Simulation summary

[DFT-r2SCAN] rhombohedral Zr₂Fe₃Co in R-3m, rhombohedral: volume = 14.8 Å³/atom
[r2SCAN+rVV10] triclinic V₂MoO₈ in P1, triclinic, ISPIN = 1: volume = 13.1 Å³/atom; vs expt.: V2MoO8 (Cmm2): volume 13.18 Å³/atom (diffraction)
[r2SCAN+rVV10] orthorhombic Rh₃Zn₅ in Cmmm, orthorhombic: volume = 13.2 Å³/atom
[DFT-HSE06] tetragonal CuBe₂AlSe₄ in I-42m, tetragonal: volume = 19.4 Å³/atom
[DFT-r2SCAN] orthorhombic KRh₂B₂ in Fddd, orthorhombic: volume = 15.0 Å³/atom
[DFT-r2SCAN] tetragonal Ca₂FeN₂ in I4/mmm, tetragonal: volume = 15.7 Å³/atom
[DFT-r2SCAN] orthorhombic CuScCl₄ in Cmcm, orthorhombic: volume = 22.7 Å³/atom
[DFT-r2SCAN] trigonal Mg₃AsP in P-3m1, trigonal: volume = 20.3 Å³/atom
[DFT-PBE] trigonal Ca₂La₇Cu₂Sb₉ in P-3, trigonal: volume = 32.0 Å³/atom
[DFT-r2SCAN] monoclinic Eu₂BrClF₂ in P2₁/m, monoclinic: volume = 21.0 Å³/atom
[r2SCAN+rVV10] orthorhombic AlCl₂F in Immm, orthorhombic: volume = 18.0 Å³/atom
[r2SCAN+rVV10] Rb2AgTaS4 in Fddd: volume = 29.0 Å³/atom; vs expt.: volume 29.64 Å³/atom (diffraction)